Calculated properties

When an ultrathin sheet of β-MgCl2 (number of layers: 2) is calculated with rVV10, the calculated energy gap is 5.6 eV. Experimentally, bulk MgCl2 (R-3m) has a band gap of 9.2 eV. We ran PET-OMAD-S (machine-learned potential) on a v_Ta× center in orthorhombic TaSi2 in Fddd (supercell of 36 atoms, under tantalum-rich conditions) and found that its energy of formation is 3.3 eV. We ran revTPSS on a v_As× center in rhombohedral AlGaPAs in R3m (cell size N_atoms = 28) and found that its total spin magnetic moment of the cell is 1 Bohr magnetons and its maximum spin magnetic moment on a single atom is 0.209 Bohr magnetons. When the (100) surface of CsAuBr3 perovskite in I4/mmm (15.9 Å film) is calculated with revTPSS, the electron affinity is 5.1 eV. We ran PBE+D3 on a (010)-oriented surface of monoclinic AlB3N2P2 in Cm (slab thickness = 7.6 Å) and found that its calculated minimum vertical band gap is 1.106 eV. We ran PBE on the (001) surface of TiO2 in Pnma (4.5 Å film) and found that its valence band maximum below the vacuum level is 6.4 eV. Experimentally, TiO2 (P42/mnm) has an ionisation energy of 7.36 eV (single crystal, (001) face, photoelectron spectroscopy). When a (001) surface slab of Fe (around 13 Å in thickness) is calculated with PBEsol, the workfunction is 4.0 eV. We ran PBEsol on the (010) surface of NbW in Cmmm (15.9 Å film) and found that its electronic DOS in a window of about ±0.2 eV centered on the Fermi energy is 0.799 states/eV per atom. We ran PBEsol on a (010)-oriented surface of orthorhombic PtTiSi in Pnma (slab thickness = 5.7 Å) and found that its specific surface energy is 2.5 J m⁻². We ran PBEsol on monoclinic ordered Ge0.5Si0.5O2 in Pc and found that its length of lattice vector a is 5.029 Å, its unit-cell edge length b is 5.111 Å, its c-axis length is 8.634 Å, its ρ is 3.029 g/cm3, its mean nearest-neighbour distance is 1.649 Å and its cell angle beta (conventional cell) is 125.5 deg. We ran HSE06@PBE on a (100)-oriented surface of monoclinic SiGeN2O in P21 (slab thickness = 4.8 Å) and found that its electron affinity is 3.5 eV. We ran PBE+D3(BJ) on a (100)-oriented surface of tetragonal ordered AgI0.5Br0.5 in P4/nmm (slab thickness = 6.4 Å) and found that its valence band maximum below the vacuum level is 5.3 eV. When orthorhombic CoB in Pnma is calculated with PBEsol (remark: doubtful), the electronic DOS in a window of about ±0.2 eV centered on the Fermi energy is 0.179 states/eV per atom. When a v_O× center (next to 2 Ti) in orthorhombic ordered Zr0.5Ti0.5O2 in Pmc21 (cell size N_atoms = 24) is calculated with PBE, the mean radial shift ⟨Δr⟩ of the defect's first neighbours (negative if inward) is -0.014 Å and the greatest distance moved by any host atom is 0.147 Å. We ran LDA on a (111)-oriented surface of cubic LaB6 in Pm-3m (slab thickness = 9.5 Å) and found that its workfunction is 4.3 eV. When the (111) surface of LaB6 (Pm-3m) is measured, the work function is 2.8 eV (single crystal, (111) face, 300 K, field-emission retarding potential). When orthorhombic Cd3SeTe2 in Imm2 is calculated with r²SCAN, the mean atomic volume is 33 A^3/atom. When a (001) surface slab of FeSb2 (t ≈ 8 Å, outermost Fe atoms replaced with Ni) is calculated with r²SCAN, the net magnetic moment μ is 0.3 μB/atom. We ran PBEsol on a (110)-oriented surface of zinc-blende BiIn (slab thickness = 11.9 Å) and found that its specific surface energy is 0.3 J m⁻². When a neutral C interstitial in Nb3S4 in P63/m (28-atom cell) is calculated with LDA, the electronic DOS in a window of about ±0.4 eV centered on the Fermi energy is 0.320 states/eV per atom. We ran r²SCAN on orthorhombic ordered Zr1.5Ti0.5N in Amm2 and found that its electronic DOS in a window of about ±0.2 eV centered on the Fermi energy is 0.462 states/eV per atom. When hexagonal YLaCl6 in P-6 is calculated with WC (remark: doubtful: it includes the strain energy of another functional's geometry), the E_form is -2.4 eV/atom. When a P_Se center (next to 3 Pt) in trigonal PtSnSe4 in P-3m1 (substituted fraction x = 1/16) is calculated with PET-MAD-S 1.6 (machine-learned potential) (remark: doubtful: it includes the strain energy of another functional's geometry), the substitutional energy is 0.8 eV. We ran optB88-vdW on orthorhombic Ti3NbO8 in Cmmm (remark: doubtful) and found that its electronic DOS in a window of about ±0.4 eV centered on the Fermi energy is 0.359 states/eV per atom. When a (010)-oriented surface of orthorhombic NbTa2C3 in Immm (slab thickness = 4.5 Å) is calculated with PBE, the mean nearest-neighbour distance is 2.148 Å, the slab thickness between the outermost nuclei is 2.290 Å and the shortest interatomic distance is 2.132 Å. When the (11-20) surface of GeSi3C3Sn in R3m (8.4 Å film) is calculated with PBEsol, the valence band maximum below the vacuum level is 4.5 eV. When a (010)-oriented surface of monoclinic ordered Hf0.5Zr0.5O2 in P21/m (slab thickness = 3.6 Å) is calculated with PBEsol, the valence band maximum below the vacuum level is 6.1 eV. We ran LDA on cubic CoFe7 in Im-3m and found that its electronic DOS in a window of about ±0.4 eV centered on the Fermi energy is 0.950 states/eV per atom, its electron spin polarization in an energy window around E_F is 14.84 % and its maximum spin magnetic moment on a single atom is 2.371 Bohr magnetons. When a (001)-oriented surface of rutile SnO2 (slab thickness = 4.9 Å) is calculated with revPBE+D3(BJ), the specific surface energy is 2.3 J m⁻². When cubic TiHfSrBaO6 in F-43m is calculated with PBE, the K_0 is 163 GPa. We ran r²SCAN on a v_Mn× center in Al2MnO4 spinel (cell size N_atoms = 28) and found that its total spin magnetic moment of the cell is 5.012 Bohr magnetons and its maximum spin magnetic moment on a single atom is 4.168 Bohr magnetons. We ran PBEsol on a v_C× center in orthorhombic Ge2SiC in Pmn21 (cell size N_atoms = 32) and found that its electronic DOS in a window of about ±0.4 eV centered on the Fermi energy is 0.292 states/eV per atom. When a (11-20)-oriented surface of hexagonal WN2 in P-6m2 (slab thickness = 4.3 Å) is calculated with LDA, the calculated energy gap is 0.0 eV.